[r²SCAN+rVV10] K3TlF6 (space group P21/c): V/N = 17.9 Å³ per atom [experiment: K3TlF6 (Fd-3): volume 17.80 Å³/atom (diffraction)]
[r²SCANh] Cs4NaLu3Ta2O12 (space group #18): V/N = 17.8 Å³ per atom